Computed values

At the DFT (r2SCAN) level, a (210) slab of orthorhombic SnZn2GeN4 (Pmn21) shows a semilocal ionisation energy of 5.60 eV and a semilocal electron affinity of 4.59 eV.

At the r2SCAN+rVV10 level, a (10-10) slab of trigonal InGeTe3 (P-31m) (atoms: as cut) shows a semilocal ionisation energy of 4.97 eV and a semilocal electron affinity of 4.24 eV.

According to DFT (r2SCAN), a (20-1) slab of monoclinic SbB3O6 (C2) has a semilocal ionisation energy of 7.81 eV and a semilocal electron affinity of 3.35 eV.

According to r2SCAN+rVV10, a (101) slab of orthorhombic AlAsO3 (Pnma) has a semilocal ionisation energy of 6.28 eV and a semilocal electron affinity of 2.40 eV.

According to r2SCAN+rVV10, the (102) surface of CuHg2AlSe4 (I-42m) (against: water) has a semilocal ionisation energy of 5.35 eV and a semilocal electron affinity of 5.15 eV.

According to r2SCAN+rVV10, the (100) surface of InSeS (P21/c) has a semilocal ionisation energy of 5.70 eV and a semilocal electron affinity of 4.75 eV.

According to r2SCAN+rVV10, a (001) slab of tetragonal Ti3MgSr2O9 (P4/mmm) (atoms: as cut, against: GaAs) has a semilocal ionisation energy of 4.68 eV and a semilocal electron affinity of 2.38 eV.

At the r2SCAN+rVV10 level, a (110) slab of sphalerite-type CdTe shows a semilocal ionisation energy of 5.53 eV and a semilocal electron affinity of 4.41 eV. As measured, it has an ionisation energy of 5.78 eV ((110) face). As measured, CdTe (zinc blende, F-43m) has an electron affinity of 4.28 eV (300 K).